Within DFT-PBEsol, TiMoN<sub>2</sub> (P-6m2) is found to have an a of 2.867 Å, a unit-cell parameter c of 5.340 Å, a ρ<sub>calc</sub> of 7.508 g/cm^3 and an avg. NN distance r<sub>NN</sub> of 2.124 Å.

VSnSe4 (P-3m1) was studied in PBE+D3(BJ), where its a equals 3.650 Å, its unit-cell parameter c equals 11.64 Å, its ρ<sub>calc</sub> equals 6.004 g/cm^3, its avg. NN distance r<sub>NN</sub> equals 2.613 Å, its shortest Se–neighbor distance in the first coordination shell equals 2.544 Å and its longest Se bond length in the first coordination shell equals 2.683 Å.

HgZn<sub>2</sub>SeTe<sub>2</sub> (P3m1) (biaxial ε<sub>∥</sub> = -2.4%, (0001) plane) was studied in DFT-PBEsol, where its a equals 4.189 Å, its unit-cell parameter c equals 10.78 Å, its ρ<sub>calc</sub> equals 6.749 g/cm^3, its avg. NN distance r<sub>NN</sub> equals 2.559 Å, its shortest Te–neighbor distance in the first coordination shell equals 2.596 Å and its longest Te bond length in the first coordination shell equals 2.754 Å.

As measured, Gd3NiGe2 (Pnma) has a = 11.473 Å (on the paper's own axes). Gd<sub>3</sub>NiGe<sub>2</sub> (Pnma) was studied in PBE+U, where its a equals 11.60 Å, its b lattice parameter equals 4.182 Å and its unit-cell parameter c equals 11.51 Å.

WZr<sub>2</sub>SnSe<sub>8</sub> (Pm) (at p = 4 GPa) was studied in rev-vdW-DF2, where its a equals 6.563 Å, its b lattice parameter equals 3.601 Å, its unit-cell parameter c equals 11.81 Å, its ρ<sub>calc</sub> equals 6.772 g/cm^3, its avg. NN distance r<sub>NN</sub> equals 2.610 Å and its average distance from the Se site to its 3 nearest neighbors equals 2.655 Å.

HfTiB<sub>2</sub> (P2<sub>1</sub>/m) was studied in DFT-PBE, where its a equals 4.764 Å, its b lattice parameter equals 3.148 Å, its unit-cell parameter c equals 6.371 Å, its ρ<sub>calc</sub> equals 8.622 g/cm^3, its avg. NN distance r<sub>NN</sub> equals 2.142 Å and its conventional unit cell angle β equals 91.44 deg.

Within DFT-r2SCAN, LaYNb2O8 (P2) (+1.5% biaxial strain in the (100) plane) is found to have an a of 5.138 Å, a b lattice parameter of 5.659 Å, a unit-cell parameter c of 5.491 Å, a ρ<sub>calc</sub> of 5.662 g/cm^3, an avg. NN distance r<sub>NN</sub> of 1.984 Å and a shortest Nb–neighbor distance in the first coordination shell of 1.852 Å.

When unstrained CsLaNb2O7 (P4/mmm) is measured, a = 3.908, c = 11.16 Å (296 K, diffraction). Within DFT-PBEsol, CsLaNb2O7 (P4/mmm) (+0.75% uniaxial strain along [001]) is found to have an a of 3.874 Å, a unit-cell parameter c of 11.33 Å, a ρ<sub>calc</sub> of 5.564 g/cm^3, an avg. NN distance r<sub>NN</sub> of 2.101 Å, a shortest La–neighbor distance in the first coordination shell of 2.669 Å and a longest La bond length in the first coordination shell of 2.739 Å.

Cd<sub>2</sub>Zn<sub>3</sub>SeTe<sub>4</sub> (R3m) (at p = 1 GPa) was studied in DFT-r2SCAN, where its a equals 4.353 Å, its unit-cell parameter c equals 53.60 Å, its ρ<sub>calc</sub> equals 5.722 g/cm^3, its avg. NN distance r<sub>NN</sub> equals 2.634 Å, its shortest Cd–neighbor distance in the first coordination shell equals 2.628 Å and its longest Cd bond length in the first coordination shell equals 2.817 Å.

Within DFT-r2SCAN, TiWSi<sub>4</sub> (Amm2) is found to have an a of 3.843 Å, a b lattice parameter of 3.374 Å, a unit-cell parameter c of 12.89 Å, a ρ<sub>calc</sub> of 6.835 g/cm^3 and an avg. NN distance r<sub>NN</sub> of 2.545 Å.

GeSb<sub>2</sub>SeTe<sub>3</sub> (Imm2) was studied in DFT-PBE, where its a equals 5.970 Å, its b lattice parameter equals 6.117 Å, its unit-cell parameter c equals 12.49 Å, its ρ<sub>calc</sub> equals 5.663 g/cm^3 and its avg. NN distance r<sub>NN</sub> equals 2.798 Å.

Al<sub>2</sub>TaNbS<sub>8</sub> (C2) (biaxial ε<sub>∥</sub> = +1.5%, (001) plane) was studied in DFT-PBEsol, where its a equals 7.823 Å, its b lattice parameter equals 10.09 Å, its unit-cell parameter c equals 7.637 Å, its ρ<sub>calc</sub> equals 3.221 g/cm^3, its avg. NN distance r<sub>NN</sub> equals 2.269 Å and its shortest Nb–neighbor distance in the first coordination shell equals 2.279 Å.

Within DFT-PBE, Nd<sub>2</sub>Ni<sub>6</sub>As<sub>5</sub> (I4/mmm) is found to have an a of 4.067 Å and a unit-cell parameter c of 25.36 Å.

In experiments on MnGa2O4 (Fd-3m), a = 8.435 Å (spinel, X-ray diffraction). Within DFT-PBEsol, spinel manganese gallate is found to have an a of 8.434 Å, a ρ<sub>calc</sub> of 5.721 g/cm^3, an avg. NN distance r<sub>NN</sub> of 2.007 Å, a shortest Mn–neighbor distance in the first coordination shell of 2.015 Å and a longest Mn bond length in the first coordination shell of 2.015 Å.

In the lab, Tc (P63/mmc) shows a = 2.74, c = 4.399 Å (hcp, 293 K) and a density of 11.49 g/cm³ (given as specific gravity). Within DFT-PBEsol, hexagonal close-packed technetium is found to have an a of 2.723 Å, a unit-cell parameter c of 4.351 Å, a ρ<sub>calc</sub> of 11.64 g/cm^3, an avg. NN distance r<sub>NN</sub> of 2.684 Å, a shortest Tc–neighbor distance in the first coordination shell of 2.684 Å and a longest Tc bond length in the first coordination shell of 2.723 Å.

Within DFT-PBEsol, ScInN2 (C2/m) is found to have an a of 10.69 Å, a b lattice parameter of 3.233 Å, a unit-cell parameter c of 5.567 Å, a ρ<sub>calc</sub> of 6.566 g/cm^3, an avg. NN distance r<sub>NN</sub> of 2.252 Å and a conventional unit cell angle β of 99.20 deg.

When TiCu (amorphous) is measured, the density is 6.25 g/cm³. Within DFT-PBEsol, TiCu (R-3m) is found to have an a of 2.660 Å, a unit-cell parameter c of 13.55 Å, a ρ<sub>calc</sub> of 6.685 g/cm^3 and an avg. NN distance r<sub>NN</sub> of 2.660 Å.

LiEuAs (Pnma) was studied in PBE+U, where its a equals 7.563 Å, its b lattice parameter equals 4.492 Å and its unit-cell parameter c equals 8.086 Å.

When unstrained YTaO4 (phase not stated) is measured, the density is 7.5 g/cm³ (Nb-activated phosphor). yttrium tantalate (C2/m) (uniaxial strain ε = -2% along [100]) was studied in DFT-PBE, where its a equals 13.30 Å, its b lattice parameter equals 4.018 Å, its unit-cell parameter c equals 7.208 Å, its ρ<sub>calc</sub> equals 5.994 g/cm^3, its avg. NN distance r<sub>NN</sub> equals 1.980 Å and its shortest Ta–neighbor distance in the first coordination shell equals 1.846 Å.

Measurements on unstrained CuI (F-43m) find a density of 5.62 g/cm³ (288 to 298 K). Measurements on unstrained CuI (sphalerite, F-43m) find a = 6.043 Å (298 K). gamma-copper(I) iodide (biaxial ε<sub>∥</sub> = -0.75%, (111) plane) was studied in DFT-PBEsol, where its a equals 5.925 Å, its ρ<sub>calc</sub> equals 6.081 g/cm^3, its avg. NN distance r<sub>NN</sub> equals 2.565 Å, its shortest I–neighbor distance in the first coordination shell equals 2.565 Å, its longest I bond length in the first coordination shell equals 2.567 Å and its out-of-plane strain ε<sub>⊥</sub> for the (111) orientation equals 0.624 %.

Within PBE+D3(BJ), W<sub>3</sub>ZrSe<sub>8</sub> (Pmm2) (uniaxial strain ε = +1% along [001]) is found to have an a of 3.343 Å, a b lattice parameter of 12.67 Å, a unit-cell parameter c of 5.903 Å, a ρ<sub>calc</sub> of 8.462 g/cm^3, an avg. NN distance r<sub>NN</sub> of 2.557 Å and a shortest Se–neighbor distance in the first coordination shell of 2.544 Å.

Within PBE+U, NaAg2FeO3 (P42/mnm) is found to have an a of 9.801 Å and a unit-cell parameter c of 4.235 Å.

Within DFT-PBEsol, Co<sub>3</sub>NiAl<sub>2</sub> (Amm2) is found to have an a of 3.903 Å, a b lattice parameter of 2.885 Å, a unit-cell parameter c of 11.92 Å, a ρ<sub>calc</sub> of 7.160 g/cm^3 and an avg. NN distance r<sub>NN</sub> of 2.424 Å.

ScYN<sub>2</sub> (R-3m) was studied in DFT-r2SCAN, where its a equals 3.330 Å, its unit-cell parameter c equals 32.61 Å, its ρ<sub>calc</sub> equals 5.149 g/cm^3 and its avg. NN distance r<sub>NN</sub> equals 2.343 Å.

Within PBE+U, Pb3Mn2Si4O14 (P321) is found to have an a of 8.761 Å and a unit-cell parameter c of 4.547 Å.

Within DFT-PBE, HZO (Pc) is found to have an a of 5.175 Å, a b lattice parameter of 5.227 Å, a unit-cell parameter c of 5.365 Å, a ρ<sub>calc</sub> of 7.747 g/cm^3, an avg. NN distance r<sub>NN</sub> of 2.090 Å and a conventional unit cell angle β of 99.66 deg.

Within DFT-PBE, Fe<sub>21</sub>Pb<sub>2</sub>Ge<sub>6</sub> (Fm-3m) is found to have an a of 11.74 Å.

In experiments on PtSe2 (P-3m1), a = 3.728, c = 5.081 Å (1T) and the density is 9.53 g/cm³. 1T-platinum diselenide was studied in PBE+D3(BJ), where its a equals 3.771 Å, its unit-cell parameter c equals 4.806 Å, its ρ<sub>calc</sub> equals 9.902 g/cm^3, its avg. NN distance r<sub>NN</sub> equals 2.527 Å, its shortest Pt–neighbor distance in the first coordination shell equals 2.527 Å and its longest Pt bond length in the first coordination shell equals 2.527 Å.

Within DFT-r2SCAN, CdZn<sub>4</sub>S<sub>3</sub>Se<sub>2</sub> (R3m) is found to have an a of 3.948 Å, a unit-cell parameter c of 48.80 Å, a ρ<sub>calc</sub> of 4.750 g/cm^3 and an avg. NN distance r<sub>NN</sub> of 2.383 Å.

aluminum thiophosphate (P-42c) was studied in PBE+D3(BJ), where its a equals 5.682 Å, its ρ<sub>calc</sub> equals 2.210 g/cm^3, its avg. NN distance r<sub>NN</sub> equals 2.099 Å, its shortest P–neighbor distance in the first coordination shell equals 2.067 Å and its longest P bond length in the first coordination shell equals 2.067 Å.

KBiHf<sub>2</sub>O<sub>6</sub> (Amm2) (biaxial ε<sub>∥</sub> = -0.75%, (100) plane) was studied in DFT-PBEsol, where its a equals 8.260 Å, its b lattice parameter equals 5.706 Å, its unit-cell parameter c equals 5.845 Å, its ρ<sub>calc</sub> equals 8.452 g/cm^3, its avg. NN distance r<sub>NN</sub> equals 2.124 Å and its shortest Hf–neighbor distance in the first coordination shell equals 2.012 Å.

Within DFT-PBE, PtAu<sub>3</sub>Bi<sub>2</sub>Sn<sub>2</sub> (P3m1) (at p = 0.5 GPa) is found to have an a of 4.453 Å, a unit-cell parameter c of 11.37 Å, a ρ<sub>calc</sub> of 12.26 g/cm^3, an avg. NN distance r<sub>NN</sub> of 2.838 Å, a shortest Bi–neighbor distance in the first coordination shell of 2.885 Å and a longest Bi bond length in the first coordination shell of 3.011 Å.